DFT results

## tetragonal intermetallic Ta5NbRh2 (P-4m2), neutral Ta-on-Rh antisite defect (Ta_Rh), 32 atoms/cell
r2SCAN results
density of states within about 0.4 eV of the Fermi energy: 0.639 states/eV per atom

## Ir3Ni3GeSi5 (Pmm2)
LDA results
remark: doubtful: it includes the strain energy of another functional's geometry
ΔHf: -0.46 eV atom⁻¹

## tetragonal intermetallic MgPd4Ag4 (I4/mmm)
r2SCAN results
atomic volume: 16.1 Å3/atom

## monoclinic Pb4CdSe2STe2 (Cm)
SevenNet-0 (machine-learned potential) results
bulk modulus B: 43 GPa

## β-Ti3Au (Pm-3n), Ag substituting for Ti, 1 in 24
PBEsol results
density of states within about 0.4 eV of the Fermi energy: 1.073 states/eV per atom

## tetragonal intermetallic ZrAu2 (I4/mmm), (100) surface plane, 5.3 Å thick film
PBEsol results
surface energy σ: 1.99 J/m2

## Ta3C2N (Ama2)
r2SCAN results
crystallographic density Dx: 13.46 g cm⁻³
average nearest-neighbor distance: 2.117 Å
cell parameter a: 5.910 Å
unit-cell parameter b: 9.233 Å
cell length c: 5.251 Å
N–neighbour distance averaged over the 5 closest atoms: 2.167 Å

## tetragonal Sr2PtNSb (P4/mmm), Ca replacing Sr (Ca_Sr), 1/12 substitution
mBEEF results
density of states within about 0.4 eV of the Fermi energy: 0.264 states/eV per atom

## triclinic intermetallic Pt6Cu8SnPb (P-1)
PBEsol results
ΔHf: -0.12 eV atom⁻¹

## Sr6ZnBi2 (P-62m)
r2SCAN results
remark: without LO-TO splitting
maximum zone-center phonon frequency (no LO-TO splitting): 130 cm-1

## hexagonal scandium copper cadmium silicide (Sc3CuCd3Si2) (P-62m)
PBEsol results
ΔHf: -0.48 eV atom⁻¹

## rhombohedral intermetallic Ba2RhNi (R3m)
BEEF-vdW results
remark: doubtful: it includes the strain energy of another functional's geometry
ΔHf: -0.22 eV atom⁻¹

## 2H-niobium ditelluride (P63/mmc), nanosheet, 3-layer
LDA results
energy of cleavage: 0.44 J/m2

## orthorhombic tungsten titanium oxide (WTi3O8) (Immm), neutral Ti vacancy defect (Vac_Ti) (site 2 of 2), 36 atoms/cell
LDA results
density of states within about 0.4 eV of the Fermi energy: 0.363 states/eV per atom
net spin magnetization integrated over the cell: 0.006 μB
largest local magnetic moment (spin contribution): 0.001 μB

## LaYPdCu (F-43m)
PBEsol results
density of states within about 0.4 eV of the Fermi energy: 0.782 states/eV per atom

## orthorhombic Al2BiSbO8 (Cmmm), neutral Al vacancy defect (Vac_Al), 24 atoms/cell
PBE0-1/3 results
remark: doubtful: the run may have ended in a false, metastable or unconverged electronic or spin state
theoretical widest DOS gap near the Fermi level EF: 0.713 eV
theoretical energy gap between occupied and unoccupied states: 0.000 eV

## Hf2TiPt2Ni2As4 (Pm), Pd substituting for Ni (9-fold site), 1 in 6
HSE06 results
density of states within about 0.4 eV of the Fermi energy: 0.192 states/eV per atom

## monoclinic ZnCd5Se3S3 (Pm)
PBEsol results
ΔHf: -0.60 eV atom⁻¹

## monoclinic Zr2TiSe3Te3 (Cm), nanosheet, 2-layer
r2SCAN+D3(BJ)+SOC results
vacuum work function: 5.09 eV

## PdAu7 (Fm-3m), neutral Pd vacancy, 32-atom cell
TM results
density of states within about 0.4 eV of the Fermi energy: 0.297 states/eV per atom

## monoclinic intermetallic Pd2AuAgSn4 (P2/m), neutral Au-on-Sn antisite defect (Au_Sn) (next to 1 Ag, 2 Au and 3 Pd), 32-atom simulation cell, with respect to the elemental phases
PET-OMAD-S (machine-learned potential) results
energy of formation: 1.05 eV

## tetragonal vanadium hafnium tantalum oxide (VHfTaO6) (P42nm), (100) surface plane, 4.7 Å thick film
PBEsol results
E_vac − E_VBM: 4.30 eV

## cubic intermetallic Pd3In7 (Im-3m), Sn replacing In (Sn_In) (4-fold site), 1/28 substitution
AM05 results
density of states within about 0.4 eV of the Fermi energy: 0.230 states/eV per atom

## tetragonal intermetallic CaMg6Y (P4/mmm)
HSE06 results
density of states within about 0.4 eV of the Fermi energy: 0.559 states/eV per atom

## RuFeIrSi (F-43m), (110) surface, 4.2 Å film
r2SCAN+rVV10 results
vacuum work function: 4.89 eV

## tetragonal intermetallic WCo3 (I4/mmm), Ru replacing Co (Ru_Co) (site 3 of 3), 1/24 substitution
PBEsol results
density of states within about 0.4 eV of the Fermi energy: 1.011 states/eV per atom
largest local magnetic moment (spin contribution): 0.000 μB
spin polarisation near the Fermi level: -0.82 %

## tetragonal intermetallic Ti2TaFe (P4/mmm), (110) surface plane, 6.3 Å thick film
PBEsol results
vacuum work function: 4.36 eV

## orthorhombic cadmium zinc selenide (Cd2ZnSe3) (Imm2)
HSE06 results
theoretical minimum direct band gap: 1.651 eV
experiment: Cd2ZnSe3 (alloy, P63mc): band gap 1.99 eV (295 K, photoluminescence)

## scrutinyite (lead dioxide), Li replacing Pb (Li_Pb), 1/8 substitution
r2SCAN results
cell parameter a: 4.834 Å
unit-cell parameter b: 6.077 Å
cell length c: 5.537 Å
doped-site bond distance d_avg, averaged over the 6 nearest neighbours: 2.058 Å
change in cell volume per atom: -1.092 %

## tetragonal intermetallic Sr2Pt4CuAl3 (P-4m2), In replacing Al (In_Al) (4-fold site), 1/12 substitution
HSE06 results
substitution energy E_sub: 0.45 eV

## hexagonal titanium tin bismuth nitride (Ti4SnBiN2) (P-6m2)
r2SCAN+SOC results
atomic volume: 15.0 Å3/atom

## cubic intermetallic CaLaPdAu (F-43m), (110) surface plane, 10.2 Å thick film
HSE06 results
density of states within about 0.2 eV of the Fermi energy: 0.675 states/eV per atom